Formula, Symmetry, Functional, Remark, Result, experiment
tetragonal NaP₄Ru₄, "P4/mmm, #123", r2SCAN+rVV10, -, ΔH_f -0.60 eV per atom, -
hexagonal FeLi₄Pd₅, "P-6m2, #187", "a learned potential, which relaxed it where DFT didn't", -, volume V from ML-potential-only geometry optimization 13.52 Å^3/atom; formation energy ΔE_f predicted by a machine-learned interatomic potential (MLIP) for its own relaxed structure -0.324 eV per atom; distance to the convex hull for the structure optimised solely with a machine-learnt potential 38 meV atom⁻¹, -
tetragonal BaGe₂Rh₂, "I4/mmm, #139", PBE, -, V/N 21.6 Å^3/atom, -
rhombohedral boron monosulfide, "R-3m, #166", HSE06, -, calculated band gap 2.85 eV, "BS (rhombohedral layered r-BS, R-3m): band gap = 3.1 eV (powder, 300 K, UV-visible absorption spectroscopy)"
triclinic Zn(OH)₂·3H₂O, "P1, #1", r2SCAN, -, volumetric mass density 2.39 g/cc; formation energy ΔE_cp relative to the most competing phases 31 meV atom⁻¹; energy of cohesion 3.55 eV per atom, -
tetragonal LiO₆RuSr₂, "I4/m, #87", PBE, -, net magnetic moment μ 0.08 Bohr magnetons per atom, -
tetragonal N₂SbU₂, "I4/mmm, #139", r2SCAN+rVV10, -, volumetric mass density 11.21 g/cc; formation energy ΔE_cp relative to the most competing phases -178 meV atom⁻¹; energy of cohesion 6.38 eV per atom; electronic DOS g(E_F) 0.47 per eV per atom, "density = 11.116 g/cm³ ((Na0.25Bi0.75)2O2Cl type, X-ray density)"
tetragonal F₆Na₂Tc, "P4₂/mnm, #136", HSE06, -, calculated E_g^dir 5.79 eV, -
CaPbF4, I41/amd, r2SCAN, -, calculated E_g^dir 5.39 eV, -
rhombohedral Fe₅Mn₂O₁₂, "R-3, #148", r2SCAN+U, -, ΔH_f -1.63 eV per atom, -
MgIn2Se2S2, R-3m, r2SCAN, -, V/N 26.3 Å^3/atom, -
orthorhombic MnO₄Pb₂, "Fmm2, #42", HSE06, -, redshift of the HSE06 gap E_g upon FM alignment of the moments 1.08 eV; HSE06 electronic gap with all magnetic moments aligned parallel 0.00 eV, -
MnTiI5, Ama2, r2SCAN+U, -, net magnetic moment μ 0.00 Bohr magnetons per atom, -
murdochite-type Cu₆O₈Pb, -, r2SCAN, -, calculated band gap 0.43 eV, -
orthorhombic C₂HgIKN₂, "Cmcm, #63", r2SCAN+rVV10, -, net magnetic moment μ 0.00 Bohr magnetons per atom, -
Cs2AgAlC6, Imm2, r2SCAN, -, V/N 26.9 Å^3/atom, -
BaLa2ZnS5, I4/mcm, r2SCAN+rVV10, -, calculated band gap 1.80 eV, -
CuFe2O4, C2/c, r2SCAN, -, volumetric mass density 5.45 g/cc; formation energy ΔE_cp relative to the most competing phases 27 meV atom⁻¹; energy of cohesion 4.91 eV per atom, CuFe2O4 (phase not stated): density = 5.4 g/cm³
orthorhombic AcGdO₃, "Pnma, #62", r2SCAN, -, V/N 16.5 Å^3/atom, -
triclinic CrO₅S, "P-1, #2", r2SCAN+U, -, V/N 11.5 Å^3/atom, -
triclinic Ba₃GeO₉Si₂, "P1, #1", r2SCAN, -, calculated band gap 4.71 eV, -
orthorhombic BaSc₂Se₄, "Cmcm, #63", r2SCAN+rVV10, -, volumetric mass density 5.03 g/cc; formation energy ΔE_cp relative to the most competing phases 39 meV atom⁻¹; energy of cohesion 5.17 eV per atom, -
cubic AlAu, "P2₁3, #198", PBE, -, net magnetic moment μ 0.00 Bohr magnetons per atom, -
triclinic chlorine monoxide, "P-1, #2", r2SCAN+D4, -, ΔH_f 0.06 eV per atom, -
cubic CaO₆Sr₂W, -, r2SCANh, -, net magnetic moment μ 0.00 Bohr magnetons per atom, -
monoclinic Ca₂Mn₃O₈, "C2/m, #12", r2SCAN+U+rVV10, the magnetic order is undecided, highest magnetic moment on any atom 2.63 μB; spontaneous magnetization 0.71 T; energy gain of the FM state over the most stable alternative spin configuration 0.0 meV per magnetic atom, "ordered moment = 2.5 μB (for Mn, 4 K, neutron powder diffraction)"
TiVO4, Cmmm, r2SCAN+rVV10, -, volumetric mass density 4.49 g/cc; formation energy ΔE_cp relative to the most competing phases 35 meV atom⁻¹; energy of cohesion 6.54 eV per atom, -
hexagonal AuBiYb, "P6₃mc, #186", r2SCAN, -, ΔH_f -0.74 eV per atom, -
orthorhombic Au₂CsRb, "Amm2, #38", r2SCAN, -, V/N 38.2 Å^3/atom, -
orthorhombic Mn₃S₄Tl₂, "Ibam, #72", r2SCAN+rVV10, -, volumetric mass density 5.66 g/cc; formation energy ΔE_cp relative to the most competing phases -8 meV atom⁻¹; energy of cohesion 3.93 eV per atom, -
tetragonal HNiTi, "P4/mmm, #123", r2SCAN, -, ΔH_f -0.36 eV per atom, -
monoclinic NbO₆RbSrTi, "Pm, #6", HSE06, -, calculated band gap 3.47 eV, -